| compound | symmetry | functional | result | lab value |
|---|---|---|---|---|
| AgAlS2 | P3m1 | GW (G0W0 from r2SCAN) | calculated smallest valence-to-conduction band separation at the same k-point 3.17 eV; Z factor at the valence band edge 0.78; Z(CBM) 0.80; calculated band gap with SOC 3.06 eV; calculated minimum direct band gap with spin-orbit coupling 3.14 eV | AgAlS2 (I-42d): band gap = 3.19 eV (single crystal, 300 K, thermoreflectance); AgAlS2 (chalcopyrite, I-42d): band gap = 3.13 eV |
| monoclinic Fr$_{5}$PaO$_{5}$ | #12 | r2SCAN+rVV10 shifted to the HSE06 gap | real part of the refractive index for E ∥ b at 589 nm 1.95; RI at 589 nm (27° from the c axis) 2.00; real part of the refractive index at 589 nm with the electric field 47° off the a axis 2.08 | - |
| orthorhombic SmMnB$_{4}$ | #55 | r2SCAN meta-GGA | 5d orbital population per Sm atom (occupied states) 2.2; E$_{F}$-referenced center of mass of the occupied Sm 5d partial DOS -3.95 eV; 3d orbital population per Mn atom (occupied states) 5.6; E$_{F}$-referenced center of mass of the occupied Mn 3d partial DOS -2.68 eV; 2p orbital population per B atom (occupied states) 2.5; E$_{F}$-referenced center of mass of the occupied B 2p partial DOS -4.26 eV | - |
| tetragonal Hf$_{2}$CoB$_{2}$ | #127 | r2SCAN meta-GGA | CIELAB lightness L* 73; redness (a*) 1; b* (CIELAB color) -2; C* (CIELAB color) 3 | - |
| tetragonal BaAu$_{2}$BiSb | #129 | r2SCAN+rVV10 | calculated band gap with SOC 0.00 eV | - |
| monoclinic Cs$_{2}$NbSe$_{2}$S | #12 | r2SCAN+rVV10 shifted to the HSE06 gap | long-wavelength limit of the optical refractive index n$_{∞}$ 2.12; clamped-ion dielectric permittivity ε(∞) 4.51; optical constant n at 589 nm 2.32; double refraction at long wavelengths 0.233; Δn at 589 nm 0.349; direct-transition absorption onset at α = 1 × 10⁴ cm⁻¹ 2.09 eV | - |
| triclinic MnVF$_{6}$ | #2 | HSE06 hybrid DFT | calculated smallest valence-to-conduction band separation at the same k-point 2.26 eV | - |
| C12H12Br2N2Zn | P-1 | r2SCAN+rVV10 | volume per atom 11.4 Å3/atom | - |
| monoclinic Cu$_{2}$ZrSe$_{3}$ | #12 | r2SCAN shifted to the HSE06 gap | long-wavelength limit of the optical refractive index n$_{∞}$ 3.12; clamped-ion dielectric permittivity ε(∞) 9.75; optical constant n at 589 nm 3.63; double refraction at long wavelengths 0.144; Δn at 589 nm 0.358; direct-transition absorption onset at α = 1 × 10⁴ cm⁻¹ 1.40 eV | - |
| tetragonal Ta$_{8}$Fe | #139 | r2SCAN meta-GGA | largest local spin moment inside an integration sphere 1.81 μB | - |
| monoclinic CaCuScTe$_{3}$ | #12 | r2SCAN+rVV10 | mean Bader charge on calcium atoms 1.46 e; mean Bader charge on copper atoms 0.20 e; mean Bader charge on scandium atoms 1.68 e; mean Bader charge on tellurium atoms -1.12 e | - |
| tetragonal La$_{2}$Pt$_{2}$Zn | #127 | r2SCAN meta-GGA | spectral position of the reflectivity minimum 500 nm; reflectivity at the bottom of the spectral dip 41 % | - |